With PET-OMat-S (machine-learned potential), we obtain for In4NPAs2 (space group R3m) a heat of formation of -0.02 eV per atom.
With PW91, we obtain for rhombohedral ordered Hf$_{0.25}$Zr$_{0.75}$N (space group R-3m) (remark: doubtful: it includes the strain energy of another functional's geometry) a heat of formation of -1.99 eV per atom.
With PBE+D3(BJ), we obtain for trigonal Ti$_2$VS$_2$Se$_4$ (space group P3m1) a heat of formation of -1.07 eV per atom.
Calculations on ZrVN2 (space group Imm2) with revPBE (remark: doubtful: it includes the strain energy of another functional's geometry) yield a heat of formation of -0.98 eV per atom.
With SevenNet-0+D3(BJ) (machine-learned potential), we obtain for monoclinic ordered Hf$_{0.25}$Ti$_{0.75}$O$_2$ (space group P2/c) (P2/c ordered phase, 25% dissimilar pairs) a heat of formation of -3.21 eV per atom.
With PBEsol, we obtain for trigonal Li$_2$AuCl$_3$ (space group P-3m1) a heat of formation of -1.13 eV per atom.
With PBE+U, we obtain for Gd3Ru6B2Sn2 (space group P-62m) a heat of formation of -0.16 eV per atom.
With r2SCAN, we obtain for alpha-cristobalite SiO$_2$ (space group P4$_1$2$_1$2) a heat of formation of -3.05 eV per atom. When it is measured, the formation enthalpy is -904.55 kJ/mol (low cristobalite (α), 298 K).
Calculations on orthorhombic TaTiGe$_2$Si$_2$ (space group F222) with PW91 (remark: doubtful: it includes the strain energy of another functional's geometry) yield a heat of formation of -0.37 eV per atom.
With PET-MAD-S 1.6 (machine-learned potential), we obtain for tetragonal ordered Sn$_{1.5}$Ge$_{0.5}$C (space group I-4m2) a heat of formation of 0.66 eV per atom.
With vdW-DF-cx, we obtain for orthorhombic RuPtPdNi (space group Pmmm) a heat of formation of 0.14 eV per atom.
Calculations on monoclinic Ti$_3$Co$_2$Al$_2$ (space group C2/m) with PBE (remark: doubtful: it includes the strain energy of another functional's geometry) yield a heat of formation of -0.34 eV per atom.
With PBEsol, we obtain for tetragonal YTaO$_4$ (space group P-4m2) (remark: doubtful) a heat of formation of -3.14 eV per atom. In the lab, YTaO4 (M' monoclinic, P2/c) shows a formation enthalpy of -2067 kJ/mol (powder, 298 K, oxide melt solution calorimetry with literature oxide enthalpies).
Calculations on LaOI (space group P4/nmm) with PBE (remark: doubtful: it includes the strain energy of another functional's geometry) yield a heat of formation of -2.85 eV per atom.
With SevenNet-l3i5 (machine-learned potential), we obtain for cubic BaSrZrSnO$_6$ (space group F-43m) a heat of formation of -2.72 eV per atom.
Calculations on SnTiMoTe6 (space group Cm) with rev-vdW-DF2 yield a heat of formation of -0.31 eV per atom.
With LDA, we obtain for triclinic Si$_3$GeN$_4$SeO (space group P1) (remark: doubtful: it includes the strain energy of another functional's geometry) a heat of formation of -1.30 eV per atom.
With AM05, we obtain for hexagonal Mn$_2$ZnCoGe$_2$ (space group P-6m2) a heat of formation of -0.03 eV per atom.
Calculations on orthorhombic TiPb$_2$O$_6$ (space group C222) with RPBE yield a heat of formation of -1.26 eV per atom.
With rev-vdW-DF2, we obtain for GaSb (space group Pa-3) a heat of formation of -0.05 eV per atom. As measured, GaSb (F-43m) has a formation enthalpy of -41.9 kJ/mol.
With rev-vdW-DF2, we obtain for GeSe2 (space group P63/mmc) a heat of formation of 0.03 eV per atom. Experimentally, GeSe2 (P21/c) has a formation enthalpy of -102 kJ/mol (by combustion calorimetry in fluorine).
Calculations on hexagonal BaPbP (space group P-6m2) with PBE yield a heat of formation of -0.54 eV per atom.
With PBE, we obtain for monoclinic Fe$_4$IrPb$_7$ (space group Cm) a heat of formation of 0.28 eV per atom.
Calculations on rhombohedral KNbO$_3$ (space group R3m) with LDA yield a heat of formation of -2.90 eV per atom. In experiments on KNbO3 (orthorhombic perovskite, Amm2), the formation enthalpy is -1336 kJ/mol (powder, 298 K, oxide melt solution calorimetry with thermochemical cycle).